Calculated properties

Calculations on orthorhombic bismuth selenobromide (Pnma) with r2SCAN+D3(BJ) yield a crystal density of 6.795 g/cc, a mean nearest-neighbour distance of 2.839 Å, a lattice parameter along the a axis of 8.288 Å, a unit-cell parameter b of 4.116 Å, a c-axis length of 10.54 Å and a ⟨d⟩ from the Se site to its 3 NNs of 2.802 Å. Experiment gives BiSeBr (Pnma) a density of 6.94 g/cm³ (298 K, X-ray) and a = 8.214, b = 4.108, c = 10.477 Å (powder XRD, on the paper's own axes).